DFT results

Ga4Mg7Sr3 (0 0 1) surface (space group C2/m)
functional: r²SCAN
specific surface energy: 0.7 J m-2

CePtSi2 (space group Cmcm)
functional: r²SCAN
volume per atom: 19 Å³/atom
lab value: volume 18.99 Å³/atom (diffraction)

CaS4Tb2 (space group Fd-3m)
functional: r²SCAN
K0: 61 GPa

Lu4O9Sr3 (space group R3)
functional: r²SCAN
rigidity modulus: 57 GPa
Young modulus: 150 GPa

In5Os2Zr4 (space group P2/m)
functional: Eliashberg theory (on r²SCAN's linear response, with PBEsol's spin-orbit correction)
clean-limit coherence length (r2SCAN, with any SOC correction): 161 nm
r2SCAN λ⟨ω²⟩ with spin-orbit correction where applied: 130 meV²
ωln: 12.7 meV

Ga3PSe3 (space group Pmn21)
functional: r²SCAN
K0: 45 GPa

Cu2Al2TeSe3 (space group C2), (101) surface
functional: r²SCAN
specific surface energy: 0.5 J m-2

Bi2O12S3 (space group C2/c)
functional: r²SCAN, quasi-harmonic to first order
r²SCAN orientation-averaged coefficient of linear thermal expansion at 300 K: 13.8 ppm/K
average Grüneisen parameter at 300 K (r2SCAN): 0.75
thermal pressure coefficient αK_T at 300 K calculated with r²SCAN: 1.43 MPa/K
αa (300 K, r2SCAN): 11.2 ppm/K
linear thermal expansion coefficient along the b axis at 300 K (r2SCAN): 2.8 ppm/K
thermal expansion coefficient along the c axis at 300 K calculated with r2SCAN: 26.4 ppm/K

FeMnO5Y (space group Pbam), temperature: 300
functional: Boltzmann equation in the hybrid HSE06
remark: without scattering by spins
mean phonon thermal conductivity at 300 K from Boltzmann transport with the HSE06 hybrid functional: 8.71 W m⁻¹ K⁻¹
phonon thermal conductivity κph in the direction where it is lowest, from the Boltzmann equation with HSE06 at 300 K: 6.12 W m⁻¹ K⁻¹
max/min LTC anisotropy at 300 K (DFT-HSE06 + BTE): 1.73

Fe4Ni15Al (space group P4/mmm), (001) surface
functional: r²SCAN
specific surface energy: 2.4 J m-2

Rb2CdSnS4 (space group I-42m)
functional: HSEsol
magnetic moment: 0.0 μ_B/atom

Fe15GaGe4 (space group P4/mmm)
functional: r²SCAN
volume per atom: 12 Å³/atom

B4CrNd (space group Pbam), non-spin-polarized
functional: r²SCAN
heat of formation: -0.5 eV/atom

Bi4O18Sr2Ti5 (space group P1)
functional: r²SCAN, static, by perturbation theory
largest static nonlinear optical coefficient d for parallel polarisations: 15.96 pm/V
static Kurtz–Perry effective NLO coefficient dKP: 8.23 pm/V

O4TmV (space group I41/amd), window: 700 1400
functional: GGA-PBEsol
Raman shift of the strongest line from 700 to 1400 cm⁻¹: 911 1/cm
scattering efficiency S of the strongest band at Raman shifts from 700 to 1400 cm⁻¹: 557.4 10⁻⁹ per cm and steradian
combined scattering efficiency of all Raman peaks from 700 to 1400 cm⁻¹ (longitudinal optical phonons omitted): 843.1 10⁻⁹ per cm and steradian
Raman area ratio A_peak/A_total (strongest peak within 700–1400 cm⁻¹ over full spectrum): 37 %
maximum zone-center phonon frequency without the nonanalytic correction: 911 1/cm
lab value: highest zone-centre phonon 894 cm⁻¹ (Raman)

BS3Tb (space group Pna21)
functional: r²SCAN
heat of formation: -1.4 eV/atom

CuNbTe2 (space group P21/m)
functional: r²SCAN
lowest plasma frequency ωp along any direction: 1.40 eV
maximum plasma frequency over all directions: 2.45 eV
root-mean-square band velocity at EF: 3.21 10⁵ m/s
resistivity–mean free path product: 41.4 10⁻¹⁶ Ω m²
ρλ figure of merit along the optimum axis: 28.3 10⁻¹⁶ Ω m²
(ρλ)_max (worst axis): 74.3 10⁻¹⁶ Ω m²

GaGe2LiTe6 (0 1 0) surface (space group Cc)
functional: r²SCAN
remark: perhaps lowered by a distortion
specific surface energy: 0.3 J m-2

Li6Hg3In (space group P21/m)
functional: r²SCAN
volume per atom: 18 Å³/atom

La2PSe (space group R-3m)
functional: r²SCAN
smallest principal plasma frequency ħω_p: 3.71 eV
ratio of the second-largest to the largest principal plasma energy: 1
solar-weighted absorptance of a planar surface: 60 %
visible light transmittance of a film 10 nm thick: 74 %
−ε1/ε2 at 633 nm: 0.00
reflectance R at λ = 633 nm: 14 %

ScInS3 (space group Cmc21)
functional: r²SCAN, of the electrons alone, at long wavelengths
double refraction: 0.392
n: 2.487

In4Se3 (space group Pnnm)
functional: HSE
computed direct gap Eg^dir: 0.69 eV
lab value: band gap 0.62 eV (optical measurement)

olivine-type GeMg2Se4
functional: r²SCAN+rVV10
crystallographic density Dx: 4.38 g/cm³
energy above the convex hull of competing phases: -21 meV atom⁻¹
atomisation energy per atom: 3.63 eV/atom

Li2O7Ta2Y (1 0 3) surface (space group I4/mmm)
functional: r²SCAN
electron work function: 2.7 eV